First-principles data

LuUB8 in #65 was studied in r2SCAN, where its volume equals 9.9 Å³ per atom.
Within PBE, NbFeAs in #189 is found to have a largest atomic moment of 1.41 μB, a magnetisation of 0.00 T, a size of the spin polarisation at Fermi level of 0.0 % and a lead of parallel spins over the best other order of -35 meV per magnetic atom.
RuReO4 in P21 was studied in PBEsol, where its energy of formation equals -1.35 eV per atom.
Ba3Tm4O9 in #155 was studied in PBE (remark: 4f moments left out), where its net moment equals 0.00 μB per atom.
Within PBE, BaSbBr in #62 is found to have an energy of formation of -1.45 eV per atom.
Within r2SCAN, BaMnSbF in #129 is found to have a shear modulus of 26 GPa and a Young's modulus of 66 GPa.
Within r²SCAN+rVV10, harmonic, LiTlMgTe2 in #119 (element: Tl) is found to have a lowest optical phonon at Γ (negative if imaginary) by r2SCAN of 14 cm⁻¹, a highest phonon at Γ without the LO shift by r2SCAN of 333 cm⁻¹, a lowest phonon among the waves that double the cell (negative if imaginary) by r2SCAN of 8 cm⁻¹, a most imaginary phonon (negative, or 0 if there is none) by r2SCAN of 0 cm⁻¹, a top of the phonon spectrum by r2SCAN of 372 cm⁻¹ and a mean phonon frequency by r2SCAN of 146 cm⁻¹.
In the lab, KNaSO4 (P3m1) shows a volume of 13.96 Å³/atom (diffraction). Within r2SCAN, KNaSO4 in #156 is found to have a volume of 13.7 Å³ per atom.
Ba2AcBiO6 in Fm-3m was studied in r2SCAN, where its net moment equals 0.00 μB per atom.
CaMg3Te4 in P-43m was studied in HSE06, where its computed least direct gap equals 3.19 eV.
Within r²SCAN+rVV10, CsPo in #189 is found to have a net moment of 0.00 μB per atom.
Within HSEsol, NaAl2SbTe2 in I-4m2 is found to have a net moment of 0.00 μB per atom.
Within HSE06, Tl3NbTe4 in #217 is found to have an energy of formation of -0.40 eV per atom.
Cs3TlPoS in P-1 was studied in optB86b-vdW, where its density equals 5.44 g/cm³.
Within the RPA on formation and cohesion (on PBEsol's orbitals), NaLi2BN2 in #58 is found to have a formation energy by the RPA of -0.83 eV per atom and a cohesive energy by the RPA of 4.01 eV per atom.
Within r²SCAN linear response, BaFe2S3 in Amm2 is found to have a Curie-Weiss temperature by linear response of -10 K.